Crystal	Symmetry	Case	Functional	Remark	Result	expt.
CuAl2-type iron digermanide	-	Sb-for-Ge substitution, 1 in 16	DFT-HSE06	doubtful: it includes the strain energy of another functional's geometry	substitution energy E<sub>sub</sub> 0.24 eV	-
CoPtCuAl5	P4mm	(110) surface, 4.0 Å film	DFT-HSE06	-	magnetic moment per atom 0.22 μ_B/atom	-
Ca2Pd3Sn2	R3m	neutral Sn vacancy (11-fold site), 28-atom cell, from the pure elements	DFT-HSE06	doubtful: it includes the strain energy of another functional's geometry	ΔE<sub>f</sub> 1.15 eV	-
V5Al	Cmmm	-	HSEsol	-	computed energy gap 0.00 eV	-
BiLaO<sub>4</sub>	C2/c, #15	(001)-oriented surface, 10.3 Å film	DFT-HSE06	-	nearest-neighbor distance averaged over all atoms 2.111 Å; film thickness (nucleus to nucleus) 9.472 Å; smallest interatomic separation 1.995 Å	-
MoLa<sub>2</sub>O<sub>6</sub>	I4<sub>1</sub>/acd, #142	Pt-for-Mo substitution, 1 in 4	BEEF-vdW	doubtful: it includes the strain energy of another functional's geometry	substitution energy E<sub>sub</sub> 9.47 eV	-
MnGe<sub>2</sub>	I4/mcm, #140	-	vdW-DF2	-	electronic density of states near the Fermi level (within about 0.4 eV) 0.733 states/eV per atom; spin polarisation in the vicinity of the Fermi level 17.15 %; highest spin moment of any atom 1.292 μ_B	-
Pt3Pd3GeSi2	P3	neutral Pd vacancy, 27-atom cell, from the pure elements	DFT-HSE06	doubtful: it includes the strain energy of another functional's geometry	ΔE<sub>f</sub> 1.56 eV	-
NiLi<sub>2</sub>O<sub>2</sub>	-	(0001) thin film, about 10 Å thick	DFT-PBEsol	-	highest spin moment of any atom 1.492 μ_B	-
Ag<sub>2</sub>SrS<sub>2</sub>	P-3m1, #164	(0001)-oriented surface, 20.7 Å film	HISS+SOC	-	computed energy gap 2.20 eV	-
Sr3LaFe4O12	Im-3m	neutral O vacancy, 40-atom cell	HSEsol	-	highest spin moment of any atom 3.918 μ_B	-
Pd<sub>8</sub>W	I4/mmm, #139	(110)-oriented surface, 5.8 Å film	DFT-r2SCAN	-	γ<sub>surf</sub> 1.56 J m-2	-
Hf5Ga	Cmmm	Ge substituting for Ga, 1 in 6	r²SCAN+SOC	-	electronic density of states near the Fermi level (within about 0.4 eV) 0.960 states/eV per atom	-
PdLa<sub>3</sub>	Pnma, #62	(100)-oriented surface, 10.8 Å film	DFT-PBEsol	-	γ<sub>surf</sub> 0.98 J m-2	-
lithium manganate(V)	Pmn2<sub>1</sub>, #31	F-for-O substitution (site 1 of 3), 12.5% F	r²SCAN+rVV10	-	total spin magnetic moment of the cell 5 μ_B; highest spin moment of any atom 2.428 μ_B	-
SnSi<sub>4</sub>C<sub>3</sub>Ge<sub>2</sub>	Imm2, #44	free-standing 2D crystal, 1 layer	r²SCAN+rVV10	-	energy of cleavage 0.34 J m-2	-
Al<sub>3</sub>RuHf<sub>2</sub>	P6<sub>3</sub>/mmc, #194	-	SevenNet-0 (machine-learned potential)	-	shear modulus (VRH average) 40.00 GPa; E<sub>Hill</sub> 110.5 GPa; C<sub>11</sub> 205.7 GPa; C<sub>12</sub> 127.8 GPa; C<sub>13</sub> 122.8 GPa; C<sub>33</sub> 248.9 GPa	-
Co<sub>3</sub>FeSc<sub>2</sub>	-	(10-10) thin film, about 8 Å thick (on the ordered crystal's own axes), with Zr for the outermost Sc	AM05	-	computed energy gap 0.00 eV	-
Cu<sub>4</sub>Sc<sub>2</sub>YMg	R-3m, #166	Zn-for-Cu substitution (11-fold site), 1 in 16	DFT-r2SCAN	-	unit-cell parameter a 4.565 Å; lattice constant c 23.57 Å; avg. dopant–NN distance (11 neighbors) 3.012 Å; change in cell volume per atom 0.626 %	-
PdZrAs2	P4/nmm	(100) surface, 9.7 Å film	PET-OMat-S (machine-learned potential)	-	γ<sub>surf</sub> 1.07 J m-2	-
Sn2TiO4	P42/mbc	Se substituting for Sn, 1 in 8	DFT-HSE06	-	computed largest gap near E<sub>F</sub> 1.700 eV; computed HOMO-LUMO energy gap ΔE<sub>HL</sub> 1.700 eV	Sn2TiO4 (P42/mbc): optical gap = 1.5 eV (roughly, the onset of the photovoltage, at an unstated temperature, by surface photovoltage spectroscopy, on a powder)
CuNi<sub>3</sub>La<sub>2</sub>As<sub>4</sub>	P-4m2, #115	Pt-for-Cu substitution, 1 in 4	MACE-MPA-0 (machine-learned potential)	-	substitution energy E<sub>sub</sub> -0.52 eV	-
hexagonal yttrium disilicide	-	-	DFT (LDA)	-	electronic density of states near the Fermi level (within about 0.4 eV) 0.539 states/eV per atom	-
Hf<sub>3</sub>Co<sub>2</sub>Si<sub>4</sub>	C2/m, #12	neutral missing Hf atom (13-fold site), 27-atom cell, from the pure elements	DFT-r2SCAN	-	ΔE<sub>f</sub> 3.20 eV	-
ordered In<sub>0.6</sub>Al<sub>0.4</sub>P<sub>0.6</sub>Sb<sub>0.4</sub>	Imm2, #44	-	N12-SX	-	computed energy gap 1.35 eV	-
Cu<sub>3</sub>SrO<sub>4</sub>	Cmmm, #65	neutral Sr-on-Cu antisite defect (site 2 of 2), 32-atom cell	DFT-PBEsol	-	electronic density of states near the Fermi level (within about 0.4 eV) 0.303 states/eV per atom; spin polarisation in the vicinity of the Fermi level 0.70 %; total spin magnetic moment of the cell 0.981 μ_B; highest spin moment of any atom 0.433 μ_B	-
CoV<sub>3</sub>Hf<sub>2</sub>	R-3m, #166	neutral Hf-on-vanadium antisite defect, 24-atom cell, from the pure elements	PET-OMat-S (machine-learned potential)	-	ΔE<sub>f</sub> 0.89 eV	-
Rb2SrSnTe4	I-42m	(001) surface, 8.0 Å film	SevenNet-0 (machine-learned potential)	-	γ<sub>surf</sub> 0.27 J m-2	-
SrCa3Zn	Cm	(010) surface, 4.1 Å film	DFT-r2SCAN	-	computed energy gap 0.00 eV	-
Cu<sub>3</sub>Ni<sub>4</sub>Ti	Fmmm, #69	vanadium-for-Ti substitution, 1 in 4	DFT-PBEsol	-	electronic density of states near the Fermi level (within about 0.4 eV) 0.685 states/eV per atom	-
La4YAu5	P4/mmm	(101) surface, 14.4 Å film	r²SCAN+SOC	-	electronic density of states near the Fermi level (within about 0.2 eV) 0.740 states/eV per atom	-
monoclinic scandium oxyfluoride	P2<sub>1</sub>/c, #14	(010)-oriented surface, 5.1 Å film	DFT (LDA)	doubtful: it includes the strain energy of another functional's geometry	γ<sub>surf</sub> 2.21 J m-2	-